[DFT-PBEsol] AlCu (P4/mmm): volume = 14 Å³/atom; vs measured: AlCu (C2/m): volume = 14.03 Å³/atom (diffraction)
[DFT-PBEsol] Nb3WC4 (Pm-3m): volume = 11 Å³/atom
[MACE-MPA-0 (machine-learned potential)] AgAlTe2 (I-42d): volume = 32 Å³/atom; vs measured: volume = 29.31 Å³/atom (diffraction)
[PBE+D3(BJ)] Al2Ga2Sb3Bi (Pmm2): volume = 30 Å³/atom
[PBE+D3(BJ)] Cs2CdCl3F (I4mm): volume = 31 Å³/atom
[r2SCAN+D3(BJ)-ATM] cuprite-type Ag2O: volume = 18 Å³/atom; vs measured: volume = 17.50 Å³/atom (diffraction)
[DFT-PBE] CaPbTi2O6 (P4/mmm): volume = 12 Å³/atom
[SevenNet-0 (machine-learned potential)] AlIn2GaP3As (Cm): volume = 24 Å³/atom
[DFT-PBEsol] LiBiO3 (R-3c): volume = 12 Å³/atom
[SevenNet-0 (machine-learned potential)] Ba2LaNbO6 (C2/m): volume = 17 Å³/atom; vs measured: volume = 16.10 Å³/atom (diffraction)
[DFT (LDA)] MoSSe (P63mc): volume = 18 Å³/atom
[DFT-PBEsol] Ga2Al3InP4As2 (Cm): volume = 22 Å³/atom
[DFT-PBE] ordered InBr0.75Cl0.25 (Cm): volume = 34 Å³/atom
[MACE-MPA-0 (machine-learned potential)] Mg5ZnO6 (P31m): volume = 12 Å³/atom
[DFT-PBE] ordered PdGe0.5Si0.5 (P21): volume = 16 Å³/atom
[MACE-MPA-0 (machine-learned potential)] InGaTe2 (R-3m): volume = 28 Å³/atom